Computed values

Within r2SCAN+rVV10, Ag3AsTe2S2 (C2, #5) is found to have a density of 5.99 g/cm³, an energy above competing phases of 70 meV/atom and a cohesive energy of 3.00 eV/atom.

Experimentally, GeN2 (Pa-3) has a bulk modulus of 284 GPa. pyrite-type GeN2 was studied in r2SCAN, where its bulk modulus equals 274 GPa.

Within HSE06, Ti5Mn3Dy3Ca5O24 (P1, #1) (remark: 4f levels left out) is found to have a computed band gap of 2.14 eV.

The (01-15) facet of Sc15AuBi16S48 (R3, #146) was studied in r2SCAN (remark: may be polar), where its surface energy equals 0.54 J/m2.